Q: What does HSE06 hybrid DFT give for Cd4Zn3S6Se (R3m, No. 160)?
A: The lattice constant a is 4.034 Å, the lattice constant c is 70.13 Å, the density is 4.622 g/cm³ and the mean distance to the nearest neighbour is 2.446 Å.

Task: estimate the DFT (PBEsol) result for CuFeO2 (C2/m).
Answer: lattice constant a 5.284 Å, lattice constant b 2.909 Å, lattice constant c 5.959 Å, density 5.755 g/cm³, mean distance to the nearest neighbour 1.856 Å and β of the conventional cell 107.5 °
Measurements on it find b = 3.04 Å (4 K, neutron powder diffraction, on the paper's own axes). Measurements on CuFeO2 (delafossite, R-3m) find a density of 5.41 g/cm³.

Q: What does r2SCAN meta-GGA give for MgCu2In2S5 (P1, No. 1)?
A: The lattice constant a is 6.782 Å, the lattice constant b is 6.783 Å, the lattice constant c is 10.45 Å, the density is 4.172 g/cm³ and the mean distance to the nearest neighbour is 2.351 Å.

Q: What does r2SCAN meta-GGA give for copper monoxide (R3m, No. 160)?
A: The lattice constant a is 3.118 Å, the lattice constant c is 23.84 Å, the density is 5.921 g/cm³ and the mean distance to the nearest neighbour is 1.916 Å.
Experimentally, CuO (tenorite, C2/c) has a density of 6450 kg/m³.

Task: estimate the r2SCAN meta-GGA result for Ba2PtFeZn6 (Fm-3m, No. 225) (at 2 GPa).
Answer: lattice constant a 9.531 Å, density 7.042 g/cm³, mean distance to the nearest neighbour 2.525 Å, shortest distance from Pt to its first shell of neighbours 2.475 Å, longest distance from Pt to its first shell of neighbours 2.475 Å and change in volume -2.755 %

Task: estimate the HSE06 hybrid DFT result for theta-aluminum(III) oxide (under uniaxial strain of +3.6% in the [100] direction).
Answer: lattice constant a 12.23 Å, lattice constant b 2.883 Å, lattice constant c 5.560 Å, density 3.563 g/cm³, mean distance to the nearest neighbour 1.786 Å and shortest distance from O to its first shell of neighbours 1.753 Å
Experiment gives Al2O3 (C2/m) a = 11.86, c = 5.63 Å (powder, X-ray diffraction, on the paper's own axes). Experiment gives unstrained Al2O3 (θ, C2/m) a density of 3.69 g/cm³.

Q: What does DFT (PBEsol) give for IrPt4Ag3 (P3m1, No. 156) (under biaxial strain of +0.5% in the (0001) plane)?
A: The lattice constant a is 2.770 Å, the lattice constant c is 18.67 Å, the density is 17.36 g/cm³, the mean distance to the nearest neighbour is 2.756 Å, the shortest distance from Ag to its first shell of neighbours is 2.770 Å and the longest distance from Ag to its first shell of neighbours is 2.886 Å.

Task: estimate the r2SCAN meta-GGA result for LaRu2FeO6 (R3, No. 146).
Answer: lattice constant a 5.413 Å, lattice constant c 13.77 Å, density 7.030 g/cm³, mean distance to the nearest neighbour 2.051 Å, shortest distance from Fe to its first shell of neighbours 2.049 Å and longest distance from Fe to its first shell of neighbours 2.146 Å